Computed values

With r²SCAN, we obtain for Ca<sub>3</sub>BeN<sub>2</sub>O (No. 123) (constrained to the Sr<sub>3</sub>BeN<sub>2</sub>O lattice) (remark: without LO-TO splitting) a top optical phonon of 1085 cm⁻¹.
With GGA-PBEsol, we obtain for Ca6Se3S2 (C2/m) (remark: without LO-TO splitting) a top optical phonon of 249 cm⁻¹.
With CHGNet 0.3.0 (machine-learned potential), we obtain for SrCaLa<sub>4</sub>In<sub>2</sub>N<sub>2</sub> (No. 139) (remark: without LO-TO splitting) a top optical phonon of 246 cm⁻¹.
Calculations on cinnabar-phase cadmium(II) telluride (+0.5% uniaxial strain parallel to [1-100]) with PET-MAD-S 1.6+D3(BJ) (machine-learned potential) (remark: without LO-TO splitting) yield a top optical phonon of 166 cm⁻¹. In experiments on unstrained CdTe (F-43m), the highest zone-centre phonon is 141 cm⁻¹ (Raman scattering).
Calculations on CaZnF<sub>4</sub> (No. 88) with r²SCAN (remark: without LO-TO splitting) yield a top optical phonon of 481 cm⁻¹. As measured, it has a highest zone-centre phonon of 474 cm⁻¹ (scheelite, single crystal, 300 K, Raman scattering).
Calculations on rhombohedral moly disulfide with GFN1-xTB (tight binding) (remark: doubtful: it relaxed to a cell whose proportions differ from the given one's by over 8%; without LO-TO splitting) yield a top optical phonon of 403 cm⁻¹. When MoS2 (P63/mmc) is measured, the highest zone-centre phonon is 470 cm⁻¹ (300 K, infrared reflectivity).
Calculations on AgFe2IO6 (R3) with GGA-PBEsol (remark: without LO-TO splitting) yield a top optical phonon of 617 cm⁻¹.
With r²SCAN, we obtain for Cd3Zn2Te5 (R3m) (remark: without LO-TO splitting) a top optical phonon of 185 cm⁻¹.